Simulation summary

When tetragonal Bi₂O₂Te (bismuth oxytelluride) in #139 ((110) biaxial strain, ε = +1.6%) is calculated with MACE-MPA-0 (machine-learned potential), the atomic volume is 21.0 Å³ per atom.

We ran MS2 on orthorhombic BiCsLi₄RbSb in #25 (8 GPa) and found that its atomic volume is 23.7 Å³ per atom.

We ran PBEsol on monoclinic AlAs₂Ga₂InSb₂ in #8 (ε_[001] = -2%, uniaxial) and found that its atomic volume is 26.7 Å³ per atom.

When monoclinic Hf₂NbS₄Se₄Ta in #12 is calculated with r2SCAN+rVV10, the atomic volume is 22.2 Å³ per atom.

When hexagonal ordered W₀.₇₅Mo₀.₂₅S₂ in #187 is calculated with GFN1-xTB (tight binding) (remark: doubtful: it relaxed to a cell whose proportions differ from the given one's by over 8%), the atomic volume is 17.1 Å³ per atom.

When tetragonal ordered Sn₀.₂₅Si₀.₇₅ in #115 (0.5 GPa) is calculated with PET-MAD-S 1.6 (machine-learned potential), the atomic volume is 23.3 Å³ per atom.

As measured, unstrained Pt3V (Pm-3m) has a volume of 14.59 Å³/atom (diffraction). When Cu3Au-type Pt₃V (ε_[001] = -3%, uniaxial) is calculated with CHGNet 0.3.0 (machine-learned potential), the atomic volume is 15.0 Å³ per atom.

We ran PBEsol on ScVF6 in Fm-3m and found that its atomic volume is 15.2 Å³ per atom.